At the r2SCAN+D3(BJ)-ATM level, Nb2TaHf3N6 (P3m1, no. 156) shows an energy of formation of -1.59 eV per atom.
At the PET-OMAD-S (machine-learned potential) level, the Ga_Si defect (next to 1 C) in GeSi3C3Sn (P3m1, no. 156) (1/12 substitution) shows a substitution energy of 0.11 eV.
According to PBE+D3(BJ), SrBaNaO6Cl (F-43m, no. 216) has a shear modulus (Hill average) of 61.55 GPa, a Young's modulus (Hill average) of 153.4 GPa, a highest zone-centre vibration of the computed cell of 634.6 cm⁻¹ and an energy of mixing from NaSr2O6Cl and NaBa2O6Cl in the Fm-3m structure of 12.04 meV/atom.
At the GGA-PBEsol level, the Al_i⁰ defect in AlIn5As6 (Cm, no. 8) (supercell of 36 atoms) shows a largest shift of a host atom of 0.115 Å.
At the GGA-PBE level, Be3MgO4 (Cm, no. 8) shows a transverse speed of sound in a polycrystal of 5.374 km/s and an elastic Debye temperature of 882.3 K.
According to PBE+D3(BJ), a sheet of InGaSe2 (P63mc) (4 layers) has a calculated band gap of 0.64 eV.
At the GGA-PBE level, Al3ScY2N6 (C2/m, no. 12) shows a hole mass (harmonic mean over directions) of 0.457 m_e and a highest zone-centre vibration of the computed cell of 646.2 cm⁻¹.
At the GGA-PBEsol level, the ordered W0.5Mo0.5Si2(100) surface (C2/m, no. 12) (3.9 Å thin film) shows a density of states within about 0.2 eV of the Fermi level of 1.147 states/eV per atom.
At the PBEsol+D3(BJ) level, the Pb_Ga defect in GaInSSe (P-6m2, no. 187) (12.5% Pb doping) (remark: doubtful: the moment doesn't fit the electron count, so bands are partly filled on this k-mesh) shows a net spin moment of the cell of 0.556 μB and a largest spin moment on one atom of 0.130 μB.
According to HSE, AlB3P2As2 (R3m) has a calculated widest gap near the Fermi level of 0.942 eV and a calculated gap between filled and empty levels of 0.942 eV.
According to PET-OMat-S (machine-learned potential), the (001) surface of Cu2Sb-type MnAlGe (P4/nmm) (11.7 Å film) has a surface energy of 1.11 J/m².
At the optB88-vdW level, the TeSe(110) surface (P4/mmm, no. 123) (11.5 Å thin film) (remark: doubtful) shows a density of states within about 0.2 eV of the Fermi level of 0.648 states/eV per atom.
According to optB88-vdW, a two-dimensional (2D) nanosheet of alpha-vanadium pentoxide (layer number N = 1) has an ionization potential of 8.95 eV.
According to PBE+D3(BJ), the zinc blende aluminum phosphide(110) surface (F-43m, no. 216) (7.8 Å thin film) has an ionization potential of 5.76 eV.
At the GGA-PBE level, the In3Ag2(10-10) surface (P-3m1, no. 164) (12.4 Å thin film) shows a mean distance to the nearest neighbour of 2.880 Å, a distance between the film's outermost nuclei of 11.03 Å and a shortest distance between two atoms of 2.834 Å.
At the r²SCAN level, a (11-20)-oriented surface of LaLuO3 (lanthanum lutetium oxide) (P3m1, no. 156) (7.5 Å thin film) (remark: doubtful: it includes the strain energy of another functional's geometry) shows a surface energy of 1.11 J/m².
At the GGA-PBE level, a (110)-oriented surface of BaWO4 (barium tungstate) (I41/amd, no. 141) (5.7 Å thin film) shows a surface energy of 0.45 J/m².
At the rev-vdW-DF2 level, a thin (10-10)-oriented layer of Ta2C (tantalum hemicarbide) (thickness ≈ 11 Å, Mo substituted for the outermost Ta) shows a work function of 3.91 eV.
According to DFT-LDA, the Ge_Sn⁰ defect in ordered Sn0.125Ge0.75Si0.125 (P3m1, no. 156) (supercell of 32 atoms) has a density of states within about 0.4 eV of the Fermi level of 0.077 states/eV per atom.
At the r2SCAN+D4 level, rhombohedral bismuth selenide shows a calculated widest gap near the Fermi level of 0.420 eV and a calculated gap between filled and empty levels of 0.420 eV. When it is measured, the band gap is 0.3 eV (quintuple-layer structure, ARPES).
At the GGA-PBE level, the (010) surface of TiNbSi4 (Amm2) (3.5 Å film) shows a work function of 4.62 eV.
At the GGA-PBEsol level, the FeB-type titanium monosilicide(100) surface (9.7 Å thin film) shows a surface energy of 2.60 J/m².
According to GGA-PBEsol, Sn3La5I (P63/mcm, no. 193) has a volume of 31.3 Å³ per atom. Experimentally, it has a volume of 31.45 Å³/atom (diffraction).
At the GGA-PBEsol level, the ZrSiC2(11-20) surface (R3m, no. 160) (4.9 Å thin film) shows a surface energy of 1.77 J/m².
At the GGA-PBEsol level, the ordered CdS0.5Se0.5(11-20) surface (P3m1, no. 156) (8.4 Å thin film) shows a surface energy of 0.33 J/m².
According to r2SCAN+D3(BJ), the V_F⁰ defect (next to 4 Cs and 2 Rb) in ordered Cs0.75Rb0.25F (Pm-3m, no. 221) (supercell of 32 atoms) has a net spin moment of the cell of 1 μB and a largest spin moment on one atom of 0.022 μB.
At the HSE06@PBE level, the β-GaInO3(100) surface (12.7 Å thin film) shows an ionization potential of 7.95 eV.
According to WC, a (101)-oriented surface of SrFe2As2 (Sr-122) (I4/mmm, no. 139) (3.8 Å thin film) (remark: doubtful) has an ionization potential of 4.31 eV.
According to r2SCAN+SOC, the (11-20) surface of SnSi4C3Ge2 (R3m) (5.3 Å film) has a density of states within about 0.2 eV of the Fermi level of 0.198 states/eV per atom.
At the PBE+D3 level, the Al2NP(11-20) surface (R3m, no. 160) (8.6 Å thin film) shows an electron affinity of 4.30 eV.
At the PBE+U level, the TiHfSr2O6(100) surface (I4/m, no. 87) (8.4 Å thin film) shows an electron affinity of 2.62 eV.
At the r²SCAN level, Al3InP2As2 (Fmm2) (remark: doubtful: it includes the strain energy of another functional's geometry) shows an energy of mixing from In2PAs and Al2PAs in the P-4m2 structure of 3.836 meV/atom.